DFT results

With DD-r2SCANH with spin-orbit coupling, we obtain for Cu2CdGeSe2S2 (C2) a minimum direct energy gap less the fundamental gap with the dielectric-dependent hybrid DD-r²SCANH of 0.00 eV. Calculations on Rb2Ir2Pt2GeSiAs2 (No. 5) with PBEsol yield a calculated density of 8.90 g/cm^3, a ΔE vs. competing phases of 90 meV per atom and a DOS at E_F of 0.29 per eV per atom. Calculations on Na5Au3Hf4O12 (C2/m) with r2SCAN yield a magnetic moment per atom of 0.0 μ_B/atom. Calculations on ScHf6TiN10 (P-1) with r2SCAN yield a V/N of 12 Å3/atom. With r2SCAN+rVV10, we obtain for Sn(SeO3)2 (No. 147) a shear modulus of elasticity of 24 GPa and a modulus of elasticity in tension of 59 GPa. With r2SCAN+U, we obtain for Ca4Ni3V(P2O7)4 (No. 1) a shear modulus of elasticity of 38 GPa and a modulus of elasticity in tension of 98 GPa. As measured, Fe2O(PO4) (I41/amd) has a volume of 11.08 Å³/atom (293 K, diffraction). With r2SCAN+U, we obtain for alpha-Fe2O(PO4) a V/N of 11 Å3/atom. Calculations on Zr2AlSi2 (No. 127) with r2SCAN yield a V/N of 17 Å3/atom. With HSE06, as a correction to r2SCAN+rVV10, we obtain for CF-type CaAl2O4(001) surface (remark: about 2.4 eV less on a face of like energy) an ionisation potential at the HSE06 level of 7.62 eV and an electron affinity (EA) from the HSE06 hybrid functional of 0.85 eV. Calculations on Ba2LuZrHO5 (No. 51) with r2SCAN yield a magnetic moment per atom of 0.0 μ_B/atom. With r2SCAN+D4, we obtain for Ge2As2Te5 (No. 164) a ΔE_f of 0.0 eV per atom. Calculations on Gd7AlV8O32 (Fmm2) with HSE06 yield a V/N of 13 Å3/atom. With r2SCAN, we obtain for Cu6PdO8 (No. 71) a magnetic moment per atom of 0.0 μ_B/atom. With r2SCAN+rVV10, we obtain for KS6 (No. 1) a calculated energy gap of 1.4 eV. Calculations on Cd4Te3Se(11-20) surface (No. 186) with r2SCAN yield a surface energy per unit area of 0.2 J m-2. Calculations on Mg6ScHf5N12 (F222) with r2SCAN yield a fluorine adsorption energy calculated with the r²SCAN functional of -0.27 eV. Calculations on Ni8OSe15 (No. 8) with r2SCAN yield a bulk modulus B of 78 GPa. Calculations on Ti2Ge2N (No. 194) with PBEsol yield a ΔE_f of -1.0 eV per atom. With r2SCAN, we obtain for KSc4GeAs2Te2 (No. 166) a magnetic moment per atom of 0.0 μ_B/atom. Calculations on MgZnSi2P4 (I-4) with r2SCAN+rVV10 yield a calculated density of 2.84 g/cm^3, a ΔE vs. competing phases of 17 meV per atom and an atomization energy per atom of 3.86 eV per atom. With r2SCAN, we obtain for InHf2GeTe2 (No. 194) a V/N of 26 Å3/atom. With r2SCAN, we obtain for CaAl2Si2 (P-3m1) a ΔE_f of -0.4 eV per atom. Calculations on Pt3In2 (Pmma) with r2SCAN yield a calculated density of 14.63 g/cm^3, a ΔE vs. competing phases of 42 meV per atom, an atomization energy per atom of 4.91 eV per atom and a DOS at E_F of 0.33 per eV per atom. With GW (G0W0 from r2SCAN), we obtain for La2ZrTe4Se (No. 62) (start: r²SCAN) a calculated energy gap of 1.4 eV.